DFT results

formula; space group; lab value; functional; remark; result
Al4Cu2Rh; Cmmm; -; rSCAN; -; computed E_gap 0.00 eV
MnLaSi; P4/nmm; ordered moment 3.27 μB (for Mn, at 1.4 K, by neutron diffraction, on a polycrystal); r2SCAN+D3(BJ)+SOC; -; "density of electronic states g(E) within roughly 0.2 eV on either side of the Fermi level 0.561 states/eV per atom; largest single-site spin moment (m_max) 2.474 μB; magnitude of the largest atomic orbital magnetic moment 0.004 μB"
β-molybdenum monoboride; -; -; HSEsol; without LO-TO splitting; ω_max(Γ) 709 1/cm
Rb2CsPF6; R3; -; PBEsol; -; volume per atom 20.4 Å³ per atom